First-principles data

r2SCAN+rVV10 run on ordered SrSn0.5Ge0.5Te2 (P2/m, monoclinic) finished: electron effective mass = 0.29 m_e
r2SCAN+U run on Sm5V2O12 (C2/m) finished: electron effective mass = 2.90 m_e
HSE06 run on EuYSi2O7 (C2) finished: calculated least direct gap = 3.45 eV
r²SCAN run on TaNb2W (Fm-3m) finished: interband ε2 (0.5 eV) = 36, interband ε2 (0.75 eV) = 14, interband ε2 (1 eV) = 7.6, interband ε2 (1.25 eV) = 8.5, interband ε2 (1.5 eV) = 12, interband ε2 (2 eV) = 20
r2SCAN+rVV10 run on InSe3 (P1) finished: elastic constant (C24) = 0.8 GPa, elastic constant (C25) = -2.1 GPa, elastic constant (C26) = 0.0 GPa, elastic constant (C34) = -3.5 GPa, elastic constant (C35) = 0.0 GPa, elastic constant (C36) = -2.3 GPa
r²SCAN run on SmCdGa (P-62m, hexagonal) finished: wavelength (dip in reflectance) = 670 nm, reflectance (dip in reflectance) = 53 %
r2SCAN+rVV10 run on lanthanum chromium triantimonide (LaCrSb3) (Pbcm, orthorhombic) finished: largest spin moment within a sphere = 3.17 μB, best other order less best altermagnet = -55 meV per magnetic atom [measured: ordered moment = 1.91 μB (single crystal, for Cr, 10 K, neutron diffraction)]
r2SCAN+rVV10 run on Bi4Te3 (R-3m, rhombohedral) finished: formation energy = -0.19 eV/atom
r²SCAN run on LiCuPu2O2Se2 (P-4m2, tetragonal) finished: volume = 17.4 Å³/atom
r²SCAN run on TiAgB (P-3m1, trigonal) finished: mean Bader charge (Ti) = 1.34 e, mean Bader charge (Ag) = -0.43 e, mean Bader charge (B) = -0.92 e
r²SCAN run on CaRhGa2 (Cmcm, orthorhombic) finished: interband ε2 (0.5 eV) = 47, interband ε2 (0.75 eV) = 29, interband ε2 (1 eV) = 30, interband ε2 (1.25 eV) = 30, interband ε2 (1.5 eV) = 21, interband ε2 (2 eV) = 8.6
r²SCAN run on TaNiAu (Imm2, orthorhombic) finished: colour CIELAB (L*) = 76, colour CIELAB (a*) = 0.00, colour CIELAB (b*) = -4, colour CIELAB (C*) = 4